Sn5Ge7 [P3], +3.6% shear strain between [0001] and [11-20]; PBE; electronic DOS in a window of about ±0.4 eV centered on the Fermi energy 0.125 states/eV per atom; strain energy per atom 2.976 meV per atom; tangential stress 0.908 GPa
BiNiO3 [R3c, #161], (0001)-plane biaxial strain: +0.8%; revPBE; electronic DOS in a window of about ±0.2 eV centered on the Fermi energy 0.544 states/eV per atom; strain energy per atom 1.302 meV per atom; average of the two in-plane principal stresses (tension taken as positive) 2.137 GPa
Sc2InAl3N6 [Cm, #8], (001)-plane biaxial strain: -1.5%; r2SCAN; electron effective mass m* 0.59 m_e
Ag [C2/m, #12], (001)-plane biaxial strain: -1.2%; LDA; electronic DOS in a window of about ±0.2 eV centered on the Fermi energy 0.253 states/eV per atom; average electron speed at the Fermi level 14.49 10⁵ m/s; strain energy per atom 1.669 meV per atom; average of the two in-plane principal stresses (tension taken as positive) -1.431 GPa
NiO [Fm-3m, #225]; rVV10 (remark: not the ground state); net magnetic moment μ 0.93 μ_B/atom
Zr2SbSi3 [C2/m, #12]; PBE; ρ 5.777 g/cm3; average nearest-neighbor distance ⟨dNN⟩ 2.619 Å; a-axis lattice constant 15.00 Å; unit-cell parameter b 3.862 Å; cell length c 7.710 Å; conventional-cell β 90.84 deg
NiMn [R-3m]; WC; electronic DOS in a window of about ±0.2 eV centered on the Fermi energy 1.570 states/eV per atom; average electron speed at the Fermi level 2.932 10⁵ m/s
α-Sn [Fd-3m, #227]; PET-OMAD-S (machine-learned potential); average volume per atom 34.8 A^3/atom; vs expt.: volume = 34.19 Å³/atom (diffraction)
ZnTe [F-43m, #216]; PBE; a-axis lattice constant 6.182 Å; ρ 5.426 g/cm3; average nearest-neighbor distance ⟨dNN⟩ 2.677 Å; minimum first-shell distance around Te 2.677 Å; distance from tellurium to the furthest atom in its first coordination sphere 2.677 Å; vs expt.: a = 6.1 Å (cubic), density = 5.636 g/cm³ (cubic, single crystal, 298 K)
TaMoCo6 [P-6m2, #187], (0001)-plane biaxial strain: -2.25%; PBEsol; electronic DOS in a window of about ±0.2 eV centered on the Fermi energy 0.949 states/eV per atom; strain energy per atom 22.40 meV per atom; average of the two in-plane principal stresses (tension taken as positive) -14.77 GPa
InAlSb2 [Cm, #8], under uniaxial strain of +2% in the [001] direction; MACE-MPA-0 (machine-learned potential); average volume per atom 33.1 A^3/atom
CrAu4 [I4/m, #87], under uniaxial strain of -0.5% in the [100] direction; PBE; average volume per atom 17.4 A^3/atom
SiGe [P63/mmc]; revPBE; average electron speed at the Fermi level 11.83 10⁵ m/s
ZrTi2N3 [P2/m, #10], under uniaxial strain of +1.2% in the [010] direction; PBEsol; average volume per atom 10.3 A^3/atom
GaAlO3 [R-3, #148], 8 GPa; PBE; change in cell volume -3.414 %
Ti3W3Ir2 [Pmm2, #25]; PBEsol; average volume per atom 15.2 A^3/atom
baddeleyite-type TiO2 [P21/c], +3% biaxial strain in the (100) plane; rSCAN (remark: doubtful: it includes the strain energy of another functional's geometry); strain energy per atom 15.00 meV per atom
HfZr2TiO8 [Cmm2], -3% biaxial strain in the (001) plane; PBEsol (remark: doubtful); electron effective mass m* 1.37 m_e
CrSb2 [Pnnm, #58]; PBEsol; E_f 0.11 eV per atom
rocksalt ZrN [Fm-3m, #225]; revPBE; average volume per atom 12.2 A^3/atom; vs expt.: volume = 11.99 Å³/atom (diffraction)
SnGeSiSe6 [P2], -0.8% biaxial strain in the (100) plane; PBEsol+D3(BJ) (remark: doubtful: the gap is so narrow that the bands may be inverted); electron effective mass m* 0.08 m_e
Lu2Si3O9 [P6_3/mcm, #193]; MACE-MPA-0 (machine-learned potential); bulk modulus B0 137 GPa
HfZrO4 [P-4m2, #115], (001)-plane biaxial strain: +0.75%; PET-OMat-S (machine-learned potential); average volume per atom 11.5 A^3/atom
Pt4Ge3Si3 [P-6m2, #187], under uniaxial strain of +2% in the [11-20] direction; r2SCAN; theoretical energy band gap 0.00 eV
AuAgZn2 [Fm-3m, #225], (001) in-plane biaxial strain of +2.4%, no out-of-plane cell relaxation; PBEsol; lowest Γ-point phonon frequency excluding acoustic modes (imaginary reported as negative) 81.45 1/cm
m-ZrO2, under uniaxial strain of -1% in the [001] direction; LDA; distance from zirconium to the furthest atom in its first coordination sphere 2.213 Å; mean transverse normal strain 0.177 %
dhcp Co [P63/mmc]; MS2; electronic DOS in a window of about ±0.2 eV centered on the Fermi energy 0.527 states/eV per atom; average electron speed at the Fermi level 4.567 10⁵ m/s; spin polarization near the Fermi level -43.59 %; max. atomic spin moment ms 1.835 Bohr magnetons; vs expt.: Co (phase not stated): ordered moment = 1.71 μB (for Co, net of 3d and 4s parts, neutron diffraction)
SnSiO4 [Cmmm, #65], (001) in-plane biaxial strain of +1.5%, no out-of-plane cell relaxation; PBEsol; average nearest-neighbor distance ⟨dNN⟩ 1.859 Å; minimum first-shell distance around Si 1.792 Å; distance from silicon to the furthest atom in its first coordination sphere 1.872 Å
CuSnO3 [R32, #155]; MACE-MPA-0 (machine-learned potential); lowest Γ-point phonon frequency excluding acoustic modes (imaginary reported as negative) 90.42 1/cm
Ti2Pt2GeSi [Pmn2_1, #31], under uniaxial strain of -0.5% in the [010] direction; PBEsol; strain energy per atom 0.254 meV per atom; longitudinal stress in uniaxial tension (+) or compression (−) -0.969 GPa
Sr2ZrRuO6 [C2/m]; PBEsol; electronic DOS in a window of about ±0.2 eV centered on the Fermi energy 0.275 states/eV per atom; spin polarization near the Fermi level -95.24 %; max. atomic spin moment ms 1.337 Bohr magnetons
GaScO3 [R3c, #161], +1.6% strain along [11-20], no Poisson relaxation; PBE (remark: doubtful); direction-averaged hole mass mh (harmonic mean) 2.063 m_e